## (100)-oriented monoclinic aluminum niobate surface, film 5.8 angstroms in thickness
GGA-PBEsol results
conduction band minimum below the vacuum level: 3.89 eV

## bismuthinite (bismuth(III) sulfide), ultrathin sheet, thickness 1 layer
HSE06@PBE results
conduction band minimum below the vacuum level: 4.14 eV

## ordered Ga<sub>0.4</sub>Al<sub>0.6</sub>As, slab cut parallel to the (100) plane, parent-cubic {110} orientation, with a thickness of about 8 Å
GGA-PBE results
conduction band minimum below the vacuum level: 4.04 eV

## boron nitride (P-6m2, #187), ultrathin sheet, 3 ML
HSE06 results
conduction band minimum below the vacuum level: 0.86 eV
measured: BN (cubic, F-43m): electron affinity -0.3 eV

## (0001)-oriented α-quartz silica surface, film 5.5 angstroms in thickness
HSEsol results
conduction band minimum below the vacuum level: 4.43 eV
measured: SiO2 (phase not stated): electron affinity 0.9 eV

## In2TeSe (R3m), sheet, 1 layer
HSE06@PBE results
remark: doubtful
conduction band minimum below the vacuum level: 3.92 eV

## (11-20)-oriented scandium aluminate surface (R3c, #161), film 5.1 angstroms in thickness
GGA-PBE results
conduction band minimum below the vacuum level: 2.65 eV

## ordered GeS<sub>0.5</sub>Se<sub>0.5</sub> (Pm, #6), ultrathin sheet, 2 ML
rev-vdW-DF2 results
remark: doubtful
conduction band minimum below the vacuum level: 3.76 eV

## CdSnTe2 (R-3m), (11-20) surface, 8.9 Å film
LDA results
conduction band minimum below the vacuum level: 4.53 eV

## TaNO (C2/m), (100) surface, 6.2 Å film
PW91 results
conduction band minimum below the vacuum level: 5.01 eV

## (001)-oriented trititanium pentoxide surface (Cmcm, #63), film 5.0 angstroms in thickness
GGA-PBEsol results
conduction band minimum below the vacuum level: 3.99 eV

## ilmenite-type ZnSnO3 (R-3), (0001) surface, 18.7 Å film
PBE+D3 results
conduction band minimum below the vacuum level: 4.90 eV

## CsTlI₂(10-10) slab (P-3m1, No. 164), 13.5 Å film
GGA-PBEsol results
conduction band minimum below the vacuum level: 2.75 eV

## ordered In<sub>0.5</sub>Ga<sub>0.5</sub>Se (Pm, #6), ultrathin sheet, 2 ML
PBE+D3(BJ) results
remark: doubtful
conduction band minimum below the vacuum level: 4.55 eV

## TiGe2O6 (C2), (001) surface, 11.6 Å film
LDA results
conduction band minimum below the vacuum level: 5.13 eV

## (001)-oriented B1 rubidium chloride surface, film 16.7 angstroms in thickness
LDA results
conduction band minimum below the vacuum level: 1.73 eV
measured: RbCl (Fm-3m): electron affinity 0.5 eV (film, photoelectric yield with synchrotron radiation)

## InGaAlAs<sub>3</sub>, slab cut parallel to the (100) plane, film thickness ca. 8 Å, Miller indices {100} in the underlying tetragonal lattice, P substitution at the outermost As positions
LDA results
conduction band minimum below the vacuum level: 4.19 eV

## MgHg2Te3 (I-4m2), (100) surface, 6.9 Å film
PBE+D3 results
conduction band minimum below the vacuum level: 3.73 eV

## orthorhombic germanium selenide, ultrathin sheet, thickness 1 layer
r²SCAN results
conduction band minimum below the vacuum level: 3.32 eV
measured: GeSe (Pnma): electron affinity 4.27 eV (ionisation energy less the band gap)

## (101)-oriented bismuth oxytelluride surface (I4/mmm, #139), film 7.6 angstroms in thickness
GGA-PBEsol results
conduction band minimum below the vacuum level: 3.23 eV

## Sb2Te3 (R-3m), sheet, 2 layers
WC results
conduction band minimum below the vacuum level: 4.34 eV

## (11-20)-oriented Tl<sub>2</sub>VCS surface (P-6m2, #187), film 3.5 angstroms in thickness
GGA-PBEsol results
conduction band minimum below the vacuum level: 3.27 eV

## (100)-oriented trirutile magnesium tantalate surface, film 7.1 angstroms in thickness
GGA-PBEsol results
conduction band minimum below the vacuum level: 4.76 eV

## galena (lead(II) sulfide) (Fm-3m, #225), (001)-oriented surface, film 18.1 angstroms in thickness
GGA-PBEsol results
conduction band minimum below the vacuum level: 3.54 eV
measured: PbS (Fm-3m): electron affinity 4.6 eV (300 K)

## (11-20)-oriented ordered Cd<sub>0.5</sub>Hg<sub>0.5</sub>S surface (P3m1, #156), film 4.1 angstroms in thickness
vdW-DF-cx results
conduction band minimum below the vacuum level: 4.09 eV

## ordered In<sub>0.5</sub>Ga<sub>0.5</sub>Se<sub>0.5</sub>Te<sub>0.5</sub> (R3m, #160), ultrathin sheet, thickness 1 layer
PBE+D3 results
remark: doubtful
conduction band minimum below the vacuum level: 4.40 eV

## SnO (Pnma), sheet, 4 layers
r²SCAN+rVV10 results
conduction band minimum below the vacuum level: 3.23 eV
measured: SnO (P4/nmm): electron affinity 3.8 eV (printed film about 4 nm thick, UPS)

## (11-20)-oriented NaYbS<sub>2</sub> surface (R-3m, #166), film 3.9 angstroms in thickness
r²SCAN results
remark: 4f levels left out
conduction band minimum below the vacuum level: 2.37 eV

## (100)-oriented LiBeAs surface (P4/nmm, #129), film 14.9 angstroms in thickness
HSE06 results
conduction band minimum below the vacuum level: 2.65 eV

## InSb<sub>3</sub>Se<sub>4</sub>S<sub>2</sub>, ultrathin sheet
SCAN results
remark: doubtful
conduction band minimum below the vacuum level: 4.55 eV

## MoSe2, sheet
r²SCAN+rVV10 results
conduction band minimum below the vacuum level: 4.02 eV

## SnGeSe2 (Pmc21), sheet, 2 layers
r²SCAN+rVV10 results
remark: doubtful
conduction band minimum below the vacuum level: 3.98 eV